CoCdF4 (Cmmm, #65), (010) slab, 13.9 Å film | PBEsol | mean distance to the nearest neighbour: 2.058 Å | distance between the film's outermost nuclei: 13.10 Å | shortest distance between two atoms: 1.978 Å
L12 Cu3Au (Pm-3m) | WC | density of states within about 0.2 eV of the Fermi level: 0.318 states/eV per atom
Pd3Rb2Se4 (Fddd, #70), (010) slab, 11.1 Å film | PBEsol | surface energy: 0.77 J/m2
InAu (P4/mmm, #123), (110) slab, 8.0 Å film | PBE+rVV10L | calculated band gap: 0.00 eV; vs observed: bulk InAu (phase not stated): band gap = 0 eV (a metal, no gap)
hafnon (hafnium silicate), neutral vacancy on the Si sublattice, 36-atom cell | AM05 | net spin moment of the cell: 4 μB | largest spin moment on one atom: 0.698 μB
Cd2CaAs2 (P-3m1, #164), (11-20) slab, 8.9 Å film | PBE+D3(BJ) | ionization energy: 4.26 eV
BiSbSeTe2 (Pm, #6) | HSE06@PBE | calculated band gap: 0.45 eV
TiGeSi (Fdd2, #43), (010) slab, 6.5 Å film | r2SCAN | surface energy: 1.86 J/m2
Pb, (0001) film, about 12 Å thick, with In for the outermost Pb | revPBE (remark: doubtful) | density of states within about 0.2 eV of the Fermi level: 0.654 states/eV per atom
ZnCdMgO3 (P3m1, #156), Cu at the Zn position, 1 in 4 | PBEsol | net spin moment of the cell: 0.999 μB | largest spin moment on one atom: 0.569 μB
beta-NaFeO2-type lithium indium diselenide, (010) slab, 8.6 Å film | PBE0@PBE | calculated band gap: 3.43 eV; vs observed: bulk LiInSe2 (Pna21): band gap = 2.83 eV (298 K)
vanadium digermanide (P6_222, #180), (0001) slab, 6.6 Å film | PBEsol | calculated band gap: 0.00 eV
BiSb3S3Te3 (Cm), sheet, 1 layer | PET-OMat-S+D3(BJ) (machine-learned potential) | cleavage energy: 0.40 J/m2
Ga4Mo2Sc (I4/mmm, #139) | PBEsol (remark: without LO-TO splitting) | highest zone-center phonon frequency: 303 cm-1
yttrium niobate (P2/c, #13), (001) slab, 5.3 Å film | HSE06@PBE | calculated smallest direct gap: 6.030 eV; vs observed: bulk YNbO4 (monoclinic fergusonite, C2/c): band gap = 4.55 eV (powder, UV-vis diffuse reflectance)
WCr2Si6 (C222) | PBEsol | lowest optical phonon at the zone centre (negative if imaginary): 171.9 cm⁻¹
SiO2 (Pna21) | HSE06 | calculated band gap: 7.37 eV; vs observed: SiO2 (quartz, P3121): band gap = 9.0 eV (approximate)
Te5Se (C2, #5), (100) slab, 11.7 Å film | LDA | ionization energy: 5.21 eV
ordered Sn0.25Si0.75C (P-43m, #215), Al at the Sn position, 1 in 4 | PBEsol | lattice constant a: 4.497 Å | mean distance from the doped site to its 4 nearest neighbours: 1.987 Å | change in volume per atom: -1.739 %
In4NSbAs2 (P1, #1) | PBEsol | density of states within about 0.4 eV of the Fermi level: 0.212 states/eV per atom
IrTiO4 (I-4m2, #119), (100) slab, 7.7 Å film | PBEsol (remark: doubtful: it includes the strain energy of another functional's geometry) | surface energy: 0.74 J/m2
CuPt-ordered In0.5Ga0.5As, Pb at the In position, 1 in 7 | r2SCAN | lattice constant a: 4.184 Å | lattice constant c: 20.64 Å | mean distance from the doped site to its 4 nearest neighbours: 2.737 Å | change in volume per atom: 1.779 %
Sn2CuAu (P-3m1, #164), (11-20) slab, 8.6 Å film | PBEsol | work function: 4.55 eV
ordered Sn0.5Si0.25Ge0.25Se0.5S1.5, free-standing 2D crystal | MACE-MPA-0 (machine-learned potential) | energy of mixing from Sn2SiGeSe8 and Sn2SiGeS8 as such sheets: -2.109 meV/atom
Li4RhH4 (I4/m), neutral Li interstitial, 36-atom cell | PBE | density of states within about 0.4 eV of the Fermi level: 0.146 states/eV per atom
clinopyroxene magnesium metagermanate (C2/c, #15), (001) slab, 5.1 Å film | PW91 (remark: doubtful: it includes the strain energy of another functional's geometry) | surface energy: 1.18 J/m2
NiFe (P4mm), (110) surface, 3.5 Å film | PBE | work function: 4.53 eV
NbTiC2 (P4/mmm, #123), (110) slab, 6.6 Å film | PBEsol | mean distance to the nearest neighbour: 2.132 Å | distance between the film's outermost nuclei: 4.492 Å | shortest distance between two atoms: 2.072 Å
Si3C (Imm2) | GFN1-xTB (tight binding) | bulk modulus: 130 GPa
yttrium tetraboride (P4/mbm, #127), (100) slab, 7.0 Å film | r2SCAN (remark: doubtful: it includes the strain energy of another functional's geometry) | surface energy: 2.57 J/m2
Al2GaN3, (010)-oriented slab, about 14 Å thick ({110} on the underlying cubic axes), with In for the outermost Al | HSE06@PBE | electron affinity: 4.06 eV
ordered Ga0.25Al0.75N (Cm, #8), (010) slab, 4.7 Å film | PBEsol | mean distance to the nearest neighbour: 1.833 Å | distance between the film's outermost nuclei: 3.213 Å | shortest distance between two atoms: 1.795 Å